DFT results

formula	space group	functional	volume per atom [Å^3/atom]	observed
In2Se	P-3m1	PET-MAD-S 1.6 (machine-learned potential)	28	-
ordered BaRuAs0.75P0.25	I4mm	DFT (r2SCAN)	29	-
VO	P4/nmm	r2SCAN+D3(BJ)	9	VO (Fm-3m): volume = 8.74 Å³/atom (diffraction)
Zr3Rh2NiGa3	P-62m	DFT (PBEsol)	16	-
Ni2Rh2Pd	Immm	DFT (r2SCAN)	13	-
BaAu3Tl3	Pmmn	DFT (PBEsol)	25	-
Nb2VB6	R-3m	DFT (PBEsol)	9	-
Mg2Rh6C	Fm-3m	DFT (PBEsol)	13	-
Ru3Pd3Al2Ga4	C2/m	DFT (PBEsol)	14	-
Nb6MoRu	I4/mmm	SevenNet-0 (machine-learned potential)	17	-
MgRuNiAl	F-43m	DFT (PBEsol)	13	-
Sc6RuTeSe	P-6	DFT (PBEsol)	20	-